tetragonal lithium beryllium iodide (Li2BeI4) in I-4, (100)-oriented surface by r²SCAN+rVV10 -> surface energy 0.30 J/m2
ikunolite (Bi4S3) in R-3m by r²SCAN+rVV10 -> density 7.76 g/cm³, energy above competing phases 42 meV/atom, cohesive energy 3.06 eV/atom, states at Fermi level 0.12 per eV per atom [experiment: density 7.97 g/cm³ (ikunolite, natural mineral, about 8% of S replaced by Se, X-ray cell)]
cubic zirconium niobium nitride (ZrNb3N4) in Pm-3m by r2SCAN meta-GGA -> shear modulus 145 GPa, Young's modulus 377 GPa
β-CsBiS2 in P21/c, (110) surface by r²SCAN+rVV10 -> surface energy 0.31 J/m2
monoclinic sodium bismuth oxide (Na2Bi4O7) in C2/c, (100)-oriented surface by r2SCAN meta-GGA -> surface energy 0.27 J/m2
orthorhombic cesium cobalt aluminum fluoride (CsCoAlF6) in Imma by HSE06 hybrid DFT -> computed least direct gap 5.18 eV, density 4.16 g/cm³, energy above competing phases -31 meV/atom
scheelite-type CaMoO4 in I4_1/a by r²SCAN, harmonic -> lowest optical phonon at Γ (negative if imaginary) by r2SCAN 113 cm⁻¹, highest phonon at Γ without the LO shift by r2SCAN 895 cm⁻¹, lowest phonon among the waves that double the cell (negative if imaginary) by r2SCAN 72 cm⁻¹, most imaginary phonon (negative, or 0 if there is none) by r2SCAN 0 cm⁻¹, top of the phonon spectrum by r2SCAN 916 cm⁻¹, mean phonon frequency by r2SCAN 377 cm⁻¹ [experiment: highest zone-centre phonon 877 cm⁻¹ (Raman spectroscopy)]
monoclinic Sr2ZnTeO6 in C2/m by r2SCAN meta-GGA -> formation energy -2.25 eV/atom
half-Heusler FeTiTe by PBEsol+DMFT at 600 K with a fixed double counting, paramagnetic -> paramagnet's gap by DMFT 0.9 eV, largest instantaneous local moment along one axis by DMFT 1.64 μB, paramagnet's largest lasting local moment along one axis by DMFT 0.00 μB
monoclinic calcium scandium oxide (CaSc4O6) in C2/m by r2SCAN meta-GGA -> shear modulus 95.8 GPa, Young's modulus 237 GPa
tetragonal barium nickel hydride (Ba2NiH5) in P4/nmm by r2SCAN meta-GGA -> magnetic moment 0.00 μB/atom
hexagonal manganese aluminum silicide (MnAl2Si) in P6_3/mmc by r2SCAN meta-GGA -> density 4.17 g/cm³, energy above competing phases 58 meV/atom, cohesive energy 3.96 eV/atom, states at Fermi level 0.30 per eV per atom